## K3NaAg2SbBi in P1
LDA results
remark: doubtful: it includes the strain energy of another functional's geometry
formation energy from the elements: -0.30 eV per atom

## NbV5 in P-3m1, -2% uniaxial strain along [0001]
WC results
electronic density of states near the Fermi level (within about 0.2 eV): 1.612 states/eV per atom

## Cu2Al in I4/mmm
HSE06 results
C13: 97.35 GPa
C33: 195.6 GPa
C44: 97.51 GPa
VRH Poisson's ratio: 0.343

## AuIn2 in Fm-3m, -1.5% uniaxial strain along [111]
WC results
calculated energy band gap: 0.00 eV
experimental value: unstrained AuIn2 (Fm-3m): band gap = 0 eV (a metal, no gap)

## Y4Co2Sn5 in C2/m
HSE06 results
calculated energy band gap: 0.00 eV

## Co4Pd3Ni in Immm
PBEsol results
electronic density of states near the Fermi level (within about 0.2 eV): 1.066 states/eV per atom
electron spin polarization in an energy window around EF: -72.89 %
maximum spin magnetic moment on a single atom: 1.859 μ_B

## TlPbIBr2 in Cmc21, on the lattice of CsPbIBr2
PBEsol results
remark: doubtful
electron effective mass: 0.43 m₀

## pyrite-type SiN2
HSE12 results
calculated energy band gap: 7.36 eV

## CoPt5Si3 in I-4m2
PBEsol+SOC results
electronic density of states near the Fermi level (within about 0.2 eV): 0.227 states/eV per atom

## Ba3ZrTi2O9 in Amm2, +1% biaxial strain in the (001) plane
GW (G0W0 from r2SCAN) results
calculated energy band gap: 3.54 eV

## Rb2GeClBr5 in I4mm
MGGAC results
remark: doubtful
directional harmonic mean hole mass ⟨1/mh*⟩⁻¹: 1.354 m₀

## Au2SO3 in P21/c
HSE06 results
calculated smallest valence-to-conduction band gap at the same k-point: 2.602 eV

## RaP2O6 in P-31m
r²SCAN results
Voigt–Reuss–Hill shear modulus: 79.42 GPa
E_VRH: 201.9 GPa
C11: 341.6 GPa
C12: 98.33 GPa
C13: 56.28 GPa

## NaAuH2S2 in Pm
PBEsol results
calculated energy band gap: 1.04 eV

## Rb4Te3Se in Pm, +3% biaxial strain in the (001) plane
M08-HX results
calculated energy band gap: 3.93 eV

## C20H8S2 in P21/c, at 4.5 GPa
rVV10 results
V/N: 8.9 Å³/atom
experimental value: C20H8S2 (P21/c) at ambient pressure: volume = 10.75 Å³/atom (173 K, diffraction)